| formula | space group | system | method | remark | result | experiment |
|---|---|---|---|---|---|---|
| ScSbSe2Te | R3m, No. 160 | two-dimensional crystal, 1 ML | HSE06 | - | calculated lowest direct band-gap energy E_dir 1.830 eV | - |
| CoCl2 | - | two-dimensional crystal | PBE | - | ionization potential (IP) 6.3 eV | - |
| L10 PtFe | P4/mmm | (110) surface, 3.8 Å film | AM05 | - | DOS within ~0.2 eV of E_F 0.980 states/eV per atom; spin polarization around the Fermi energy -58.66 %; max. atomic spin moment m_s 3.164 μ_B | - |
| K4NaCl5 | Immm, No. 71 | - | PBEsol | - | calculated lowest direct band-gap energy E_dir 4.966 eV | - |
| (100) LaNiBP surface | P4/nmm, No. 129 | 12.1 Å thick layer | optB86b-vdW | - | DOS within ~0.2 eV of E_F 0.381 states/eV per atom | - |
| (010) In4GaAs5 surface | Imm2, No. 44 | 10.8 Å thick layer | PBEsol+D3 | - | electron affinity (EA) 4.2 eV | - |
| (11-20) AgCrSeTe surface | R3m, No. 160 | 6.5 Å thick layer | PBEsol | - | magnetization M 0.8 Bohr magnetons per atom | - |
| HPbOCl | C2/m, No. 12 | two-dimensional crystal, 2L | LDA | - | electron affinity (EA) 3.4 eV | - |
| Hf3NbN4 | C2/m, No. 12 | - | rVV10 | - | DOS within ~0.2 eV of E_F 0.329 states/eV per atom | - |
| rock salt TaC | - | - | LDA | - | volume 11 Å3/atom | volume = 11.04 Å³/atom (diffraction) |
| In2Ga2S3Se | P3m1, No. 156 | neutral gallium-on-indium antisite defect (next to 1 In and 3 Se), biaxial ε_∥ = +1.5% on (0001), 32 atoms/cell | HSE06@PBE | - | calculated maximum bandgap in the neighbourhood of the Fermi energy 1.307 eV; calculated highest occupied to lowest unoccupied eigenvalue gap 1.307 eV | - |
| K2MoO4 | Fd-3m, No. 227 | neutral molybdenum vacancy, 28-atom supercell, elemental reference states | r2SCAN | - | defect formation enthalpy ΔH_f 17.1 eV | - |
| ZrAl3 | C2/m, No. 12 | titanium atom occupying a zirconium lattice site, substituted fraction x = 1/8 | r2SCAN | - | substitution energy 0.5 eV | - |
| GeSb2Te4 | R3m, No. 160 | lead atom occupying an antimony lattice site (site 2 of 2), substituted fraction x = 1/8 | r2SCAN | doubtful: it includes the strain energy of another functional's geometry | substitution energy -0.6 eV | - |
| ScIn2GaO6 | R3, No. 146 | - | SevenNet-l3i5 (machine-learned potential) | - | volume 12 Å3/atom | - |
| Zr2MoWO10 | Cm | - | PBEsol | - | crystal density 5.434 g/cc; mean nearest-neighbour (NN) spacing 1.883 Å; lattice parameter along the a axis 7.814 Å; cell parameter along the b axis 7.542 Å; c-axis length 7.126 Å; lattice angle β of the conventional cell 115.1 deg | - |
| B1 MnO | - | - | optB88-vdW | not the ground state | volume 11 Å3/atom | volume = 10.96 Å³/atom (diffraction) |
| La3YO6 | P3m1, No. 156 | neutral lanthanum vacancy (site 1 of 3), 30-atom supercell, elemental reference states | SevenNet-l3i5 (machine-learned potential) | - | defect formation enthalpy ΔH_f 12.1 eV | - |
| YB6 | Pm-3m, No. 221 | - | revTPSS | - | DOS within ~0.4 eV of E_F 0.119 states/eV per atom | - |
| SnGeSeTe | R3m, No. 160 | neutral tin-on-germanium antisite defect, supercell of 28 atoms | PBEsol | - | average nearest-neighbor outward relaxation at the defect site 0.090 Å; maximum displacement of a host atom from its unrelaxed position 0.108 Å | - |
| SnSb2Se2Te2 | R-3m | Ge substituting for Sn, 1 in 4 | r2SCAN | - | DOS within ~0.4 eV of E_F 0.384 states/eV per atom | - |
| Ti2CN | R-3m | O substituting for C, 1 in 7 | PBEsol | - | substitution energy -3.8 eV | - |
| HfTiO4 | P2/c | (001) surface, 10.2 Å film | PBE | - | calculated lowest direct band-gap energy E_dir 2.838 eV | - |
| BiCrS2Br2 | Pmm2, No. 25 | - | rev-vdW-DF2 | - | calculated band gap E_g 0.0 eV | - |